Computed values

formula  space group  system  functional  volume [Å³/atom]  expt.
Co₃TaTi₄  P4/mmm, no. 123  uniaxially strained by +1.6% along [110]  TM  14.0  -
Pt  Fm-3m  +1% uniaxial strain along [001]  OFR2  15.1  unstrained Pt (Fm-3m): volume 15.09 Å³/atom (diffraction)
Ge₂Si  Imm2, no. 44  -  TM  21.5  -
BaZnGa3  I-4m2  -  PET-MAD-S 1.6 (machine-learned potential)  22.0  -
Ag₄As₂Ca  R-3m, no. 166  -  r²SCAN  19.9  -
GaIrRuTi  F-43m, no. 216  -  TM  13.9  -
Cu₂GeHgS₂Te₂  Fmm2, no. 42  under biaxial strain of +0.8% in the (010) plane  r2SCAN+SOC  24.4  -
AuCsPRb  Ama2, no. 40  -  r²SCAN  33.4  -